Simulation summary

monoclinic Fe4Ni2Ge5 (space group C2/m) / PBE / net moment: 0.15 μB per atom
α-sodium disulfide, uniaxial strain ∥ [11-20]: +3% / PBE / hole mass (harmonic mean over directions): 1.011 m_e
ScGa2AlSe6 (space group R3) / HSE06 / computed smallest direct gap: 1.650 eV
Sc2HfNbAg4 (space group Pmm2) / LDA / computed band gap: 0.00 eV
orthorhombic Ba3HfTi2O9 (space group Amm2), uniaxial strain ∥ [001]: +1% / PBE / computed smallest direct gap: 2.610 eV
SnS2, sheet, +4.5% biaxial strain in its plane / PBEsol+D3(BJ) / mean electron mass: 0.38 electron masses
tetragonal Cd2PbGeAs4 (space group I-4) / PET-OMat-S (machine-learned potential) / lowest optical phonon at the zone centre (negative if imaginary): 36.10 cm⁻¹
trigonal WMo3S4Se4 (space group P3m1) / vdW-DF / computed smallest direct gap: 1.054 eV
monoclinic Cs2Ge2Cl3Br3 (space group Cm), [001], [010] shear strain component = +2.25% / LDA / mean distance to the nearest neighbour: 2.754 Å / shortest distance from Cs to its first shell of neighbours: 3.577 Å / longest distance from Cs to its first shell of neighbours: 3.881 Å
Ti3NiSi4 (space group Pmm2), at 4 GPa / r2SCAN / computed band gap: 0.00 eV
AgPO3 (space group Fd-3m) / PBE / lowest optical phonon at the zone centre (negative if imaginary): -60.65 cm⁻¹
Bi2TeSe (space group P3m1), -1.5% uniaxial strain along [1-100] / PBE+D3(BJ) / lattice constant a: 4.280 Å / lattice constant c: 23.29 Å / density: 8.347 g/cm³ / mean distance to the nearest neighbour: 3.007 Å / shortest distance from Bi to its first shell of neighbours: 2.888 Å / longest distance from Bi to its first shell of neighbours: 3.367 Å
monoclinic SiO2 (silica) (space group C2), (001) plane strained biaxially by +2% / non-SCC DFTB (tight binding) / energy relative to the unstrained cell: 5.051 meV/atom / mean in-plane stress, positive in tension: 2.501 GPa
monoclinic ScTaO4 (scandium tantalate) (space group P21/c) / PBE / hole mass (harmonic mean over directions): 1.394 m_e
double perovskite Mn2SbFeO6 / r2SCAN / net moment: 0.50 μB per atom [measured: Mn2SbFeO6 (ilmenite-type, Fe/Sb disordered, R-3): saturation moment per atom 0.435 μB (ceramic, 10 K, SQUID magnetometry)]
hexagonal TiCo6Al6 (space group P6/mmm) / SevenNet-l3i5 (machine-learned potential) (remark: without LO-TO splitting) / top optical phonon: 432 cm⁻¹
W3GeSi5 (space group Cm) / PET-MAD-S 1.6 (machine-learned potential) (remark: without LO-TO splitting) / top optical phonon: 435 cm⁻¹
rhombohedral ZnCdGe2O6 (space group R3) / MACE-MPA-0 (machine-learned potential) (remark: without LO-TO splitting) / top optical phonon: 648 cm⁻¹
rhombohedral Ga7As6Sb (space group R3m) / PET-OMAD-S (machine-learned potential) / shear modulus (Hill average): 35.64 GPa / Young's modulus (Hill average): 89.18 GPa / elastic constant C11: 112.8 GPa / elastic constant C12: 34.98 GPa / elastic constant C13: 29.45 GPa / elastic constant C33: 123.7 GPa
monoclinic Ti5NbC3N3 (space group Cm), -2.4% axial strain along [100] at fixed cross-section / r2SCAN / density of states within about 0.4 eV of the Fermi level: 0.316 states/eV per atom / energy relative to the unstrained cell: 10.44 meV/atom / uniaxial stress, positive in tension: -13.63 GPa
orthorhombic SnSi3 (space group Fmm2), (010) plane strained biaxially by +0.75% / PBE / lowest optical phonon at the zone centre (negative if imaginary): 95.76 cm⁻¹
Rb2KCoPb4 (space group Pmmn) / PBE / lattice constant a: 6.898 Å / lattice constant b: 14.35 Å / lattice constant c: 6.480 Å
tetragonal HfZrGe2O8 (space group I-4m2), (001) plane strained biaxially by -4.5% / SevenNet-l3i5 (machine-learned potential) / energy relative to the unstrained cell: 57.31 meV/atom / mean in-plane stress, positive in tension: -18.27 GPa
Si2SeCTe5 (space group P3m1) / MACE-MPA-0 (machine-learned potential) (remark: doubtful: it includes the strain energy of another functional's geometry) / energy of formation: 0.51 eV per atom
t-zirconia / PBE0@PBE / computed band gap: 6.80 eV [measured: band gap 5.8 eV (tetragonal)]
orthorhombic La2Ga2P2SbAs (space group Pmm2) / PBE / energy of formation: -0.46 eV per atom
orthorhombic TaNbAsP (space group Imm2), (100) plane strained biaxially by +0.5% / PBE / lattice constant a: 3.361 Å / lattice constant b: 3.450 Å / lattice constant c: 11.64 Å / density: 9.344 g/cm³ / mean distance to the nearest neighbour: 2.565 Å / shortest distance from Ta to its first shell of neighbours: 2.574 Å
monoclinic Ga5AlSb6 (space group Pm) / LDA (remark: doubtful: the gap is so narrow that the bands may be inverted) / mean electron mass: 0.02 electron masses
SbGaSe2Te, sheet / r²SCAN+D3(BJ) / work function: 5.50 eV
trigonal EuSnN2 (space group P3m1), (0001) plane strained biaxially by +1.6% / r2SCAN (remark: doubtful: the average over energy may be far from the value at the Fermi level itself, and can even change the other way) / density of states within about 0.2 eV of the Fermi level: 0.642 states/eV per atom
trigonal Ga2AlP2As (space group P3m1) / PBE / mean electron mass: 0.10 electron masses
B3AlP2Sb2 (space group Amm2), +1.8% shear strain between [100] and [010] / r2SCAN / mean distance to the nearest neighbour: 2.131 Å / shortest distance from Al to its first shell of neighbours: 2.301 Å / longest distance from Al to its first shell of neighbours: 2.515 Å